DFT results

TlScO2(OH)2 [Pm] | HSE06 | calculated energy gap: 3.13 eV
Ca3Al2Hf2SiO12 [I4122] | r2SCAN | incompressibility: 140 GPa
Ba4Be3SiO6N2 [C2] | HSE06 | calculated min. direct gap: 4.26 eV
FeCoPt [Imm2], neutral Fe vacancy, Fe-rich | r2SCAN | defect formation enthalpy ΔHf: 1.90 eV
cubic ScPd₇ [Fm3̄m] | r2SCAN | incompressibility: 173 GPa
trigonal Tm₄Y₃P₃S₆ [P31m] | r2SCAN+rVV10 | mass density: 5.38 g cm⁻³ | E_hull (compound itself excluded from the hull): 31 meV/atom
Na2Li8O5 [I4/mmm] | r2SCAN | cell volume per atom: 8.7 Å^3/atom
tetragonal Pt₄BeZn₃ [P4/mmm] | r2SCAN | total magnetic moment per atom: 0.00 Bohr magnetons per atom
cubic CaZn₃Al₂Ta₂O₁₂ [Pn3̄] | r2SCAN | calculated energy gap: 4.43 eV
NaPtAsS2 [Cmc21] | rev-vdW-DF2 | total magnetic moment per atom: 0.00 Bohr magnetons per atom
orthorhombic SiO₂ [Cmc2₁] | r2SCAN+rVV10 | calculated energy gap: 6.49 eV; vs experiment: SiO2 (quartz, P3121): band gap 9.0 eV (approximate)
cubic Si₄CS₆(111) slab [F4̄3m] | r2SCAN+rVV10 (remark: may be polar) | E_surf: 0.75 J/m2
orthorhombic ZnSi₂N₂(100) slab [Cmc2₁] | r2SCAN (remark: may be polar) | E_surf: 1.29 J/m2
hexagonal WFe₂Be₃ [P6/mmm] | PBEsol | formation energy per atom: -0.05 eV/atom
Fe2Co2NiAl5 [P4/mmm], (105) surface | RPBE | hydrogen adsorption energy calculated with the RPBE functional: -0.55 eV | nitrogen adsorption energy calculated with the RPBE functional: -0.80 eV | RPBE adsorption energy difference E_ads(H) − E_ads(N): 0.24 eV
triclinic ZnSbO₃F [P1̄] | r2SCAN+rVV10 | incompressibility: 167 GPa
tetragonal Ba₃ScPt₂Zn₂O₃ [P4/nmm] | r2SCAN | formation energy per atom: -1.93 eV/atom
triclinic MoTe₂O₇ [P1̄] | r2SCAN+rVV10 | cell volume per atom: 13.9 Å^3/atom; vs experiment: MoTe2O7 (P21/c): volume 14.51 Å³/atom (diffraction)
trigonal MgBe₂N₂ [P3̄m1] | r2SCAN | incompressibility: 198 GPa
rhombohedral ThHfC₂ [R3̄m] | r2SCAN | total magnetic moment per atom: 0.00 Bohr magnetons per atom
rhombohedral AgAu₃Bi₂ [R3̄m] | r2SCAN+rVV10 | calculated energy gap: 0.00 eV
monoclinic Lu₆Sc₅SiO₁₇N [Cm] | r2SCAN0 | total magnetic moment per atom: 0.00 Bohr magnetons per atom
tetragonal Lu₆FeV₅O₂₄ [I4̄m2] | r2SCAN+U | shear modulus of elasticity: 56 GPa | elastic modulus: 150 GPa
La4Si4O13 [Pc], (10-2) surface | r2SCAN | E_surf: 0.91 J/m2